| Crystal | Symmetry | System | Functional | Remark | Result | experimental value |
|---|---|---|---|---|---|---|
| LaAgHf2O6 | P4/mmm | - | GGA-PBEsol | - | calculated minimum direct band gap 1.689 eV | - |
| Mn2FeNi | P4mm | +1.5% uniaxial strain along [100] | SevenNet-l3i5 (machine-learned potential) | - | volume per atom 11 Å³ per atom | - |
| lutetium tantalate | P2/c, no. 13 | - | BLYP | - | volume per atom 13 Å³ per atom | volume = 11.92 Å³/atom (diffraction) |
| HfNBr | - | sheet | HSE06@PBE | - | calculated energy band gap 3.1 eV | - |
| TiO2 | Pnma | +3% biaxial strain in the (001) plane, other dimensions held | GGA-PBE | - | strain energy 19.02 meV/atom; mean in-plane stress (negative in compression) 6.416 GPa | - |
| ordered Zr₀.₅Ti₀.₅S₂ | P4/nbm, no. 125 | started as P4/nbm | PET-OMat-S (machine-learned potential) | - | enthalpy of formation -1.2 eV per atom | - |
| hexagonal diamond Sn | P63/mmc | - | r²SCAN | - | lowest zone-center optical phonon frequency (negative if imaginary) 30.87 cm⁻¹ | - |
| palladium ditelluride | P3̄m1, no. 164 | -2% biaxial strain in the (0001) plane | GGA-PBEsol | - | unit-cell edge length a 3.958 Å; lattice constant c 5.198 Å; calculated density 8.515 g/cc; nearest-neighbor distance averaged over all atoms 2.683 Å; shortest Pd–neighbor distance in the first coordination shell 2.683 Å; first-shell Pd bond distance (max.) 2.683 Å | unstrained PdTe2 (Cd(OH)2 (C6) type, P-3m1): density = 8.3 g/cm³ (single crystal, X-ray density); unstrained PdTe2 (CdI2 type (C6), P-3m1): a = 4.03, c = 5.12 Å |
| Y₃Sc₂InN₆ | P3m1, no. 156 | - | GGA-PBE | - | volume per atom 13 Å³ per atom | - |
| zirconium monosilicide | Cmcm, no. 63 | - | GGA-PBE | - | enthalpy of formation -0.5 eV per atom | ZrSi (FeB type, Pnma): formation enthalpy = -37 kcal/mol (298 K) |
| ordered BaZr₀.₅Ti₀.₅O₃ | Fm3̄m, no. 225 | - | MACE-MPA-0 (machine-learned potential) | - | volume per atom 14 Å³ per atom | - |
| LiBiGe₂O₆ | P4/mmm, no. 123 | at 3 GPa | PET-OMat-S (machine-learned potential) | - | volume per atom 11 Å³ per atom | - |
| CdIn2Se4 | Ama2 | - | GGA-PBE | - | energy relative to the I4̄2m ordering 13.45 meV/atom | - |
| chromium nitride | I4/mmm, no. 139 | at 5 GPa | GGA-PBE | - | volume per atom 9 Å³ per atom | CrN (Fm-3m) at ambient pressure: volume = 8.92 Å³/atom (diffraction) |
| Zn3S2Se | Cc | - | DFT-LDA | - | shortest Zn–neighbor distance in the first coordination shell 2.285 Å; first-shell Zn bond distance (max.) 2.399 Å | - |
| ordered PbS₀.₅Te₀.₅ | R3̄m, no. 166 | +1% biaxial strain in the (11-20) plane | optB88-vdW | - | strain energy 1.589 meV/atom; mean in-plane stress (negative in compression) 0.778 GPa | - |
| Pb₃Ti₂SiO₉ | P4/mmm, no. 123 | - | GGA-PBEsol | - | orientationally averaged effective hole mass (harmonic average) 0.405 m0 | - |
| tetragonal SrC2 | I4/mmm | +1% uniaxial strain along [001] | GGA-PBEsol | - | volume per atom 19 Å³ per atom | unstrained SrC2 (I4/mmm): volume = 19.09 Å³/atom (diffraction) |
| MgSn₅O₆ | Cm, no. 8 | - | PBE+D3 | doubtful: it includes the strain energy of another functional's geometry | enthalpy of formation -1.5 eV per atom | - |
| zinc telluride | - | +1% biaxial strain in the (001) plane, other dimensions held | PW91 | - | calculated minimum direct band gap 0.917 eV | unstrained ZnTe (zinc blende, F-43m): band gap = 2.25 eV |
| SnPI | Cm, no. 8 | +1.12% shear strain between [010] and [001] | r²SCAN | - | strain energy 0.194 meV/atom; shear stress τ 0.172 GPa | - |
| lithium iron(III) pyrophosphate | P2₁, no. 4 | spins alternating (001) planes | GGA-PBE | - | maximum local spin moment 4.052 μ_B; energy relative to the ferromagnetically initialized state -33.23 meV per Fe atom | LiFeP2O7 (P21): ordered moment = 4.6 μB (for Fe, at 1.5 K) |
| CdHg3Zn2O6 | P3m1 | - | r²SCAN | - | volume per atom 15 Å³ per atom | - |
| VNiF | R3m | -2.25% biaxial strain in the (0001) plane, other dimensions held | TPSS | - | calculated energy band gap 0.0 eV | - |